DFT results

formula; space group; system; lab value; method; remark; result
Ag₅Cr; Cmmm; parallel spin alignment; -; PBEsol; -; "lattice constant a 4.051 Å; b-axis lattice constant 12.08 Å; c-axis length 4.039 Å; calculated density 9.938 g/cm^3; mean nearest-neighbour distance 2.840 Å"
AgCuTiF₈; P3m1; pressure: 16 GPa; -; r2SCAN; -; spin polarisation near the Fermi level -50.37 %
MoTa₂S₆; -; 2D sheet; -; PBEsol; -; DOS near EF (about ±0.2 eV) 0.591 states/eV per atom
Ga₆PAs₂Sb₃; P1; -; -; r2SCAN; -; formation enthalpy -0.30 eV per atom
AsOF; P2₁/c; -; -; HSE06+D3(BJ); -; "theoretical minimum vertical band gap 5.356 eV; total-energy difference E − E_P21 -14.64 meV atom⁻¹"
Ag₂LaO₄; I4₁/a; -; -; PBEsol; -; formation enthalpy -1.42 eV per atom
PtReHf₂; P4/mmm; -; -; HSE06; without LO-TO splitting; highest-frequency Γ mode without LO–TO splitting 210 cm-1
MnB4; Immm; -; MnB4 (C2/m): volume = 7.33 Å³/atom (diffraction); SevenNet-l3i5 (machine-learned potential); -; mean atomic volume 7.4 Å³ per atom
Co₃Ni; P4/nmm; -; -; EAM (force field); -; mean atomic volume 11.1 Å³ per atom
AuBSe₂; I4̄2d; -; -; r2SCAN; -; mean atomic volume 19.0 Å³ per atom
AlFeSrSe₄; P4/nbm; pressure: 2 GPa; -; WC; -; mean atomic volume 24.2 Å³ per atom
Sc₃GeN; Pm3̄m; pressure: 12 GPa; -; PBEsol; -; mean atomic volume 14.8 Å³ per atom
Sc₃SiSe₂; C2/c; -; -; r2SCAN; -; "lattice constant a 6.753 Å; b-axis lattice constant 11.60 Å; c-axis length 6.694 Å; calculated density 4.317 g/cm^3; mean nearest-neighbour distance 2.696 Å; conventional-cell β 109.7 deg"
Nb₄NaCs₃O₁₂; Im3̄m; -; -; AM05; -; theoretical Eg 1.38 eV
C₂₂H₂₄Se₄; P1̄; fixed C₂₂H₂₄S₄ cell; -; HSE06+D3(BJ); -; theoretical Eg 2.14 eV
Al₂MnBa₂O₆; R3̄m; -; -; OFR2; -; largest atomic spin magnetic moment 4.353 μB